Computed values

Ti2Si5C5Sn2 (space group R3m) by MACE-MPA-0 (machine-learned potential) => volume 14.4 Å³ per atom
tetragonal CdRb₂GeSe₄ (space group I-4), I-4 order with 33% unlike pairs by HSE => volume 34.5 Å³ per atom
Co3CuAl2 (space group P3m1), at 1.5 GPa by GGA-PBEsol => volume 11.6 Å³ per atom
wurtzite cadmium(II) oxide (space group P6₃mc), +2% uniaxial strain along [11-20] by DFT-LDA => volume 15.4 Å³ per atom [measured: unstrained CdO (Fm-3m): volume = 12.94 Å³/atom (diffraction)]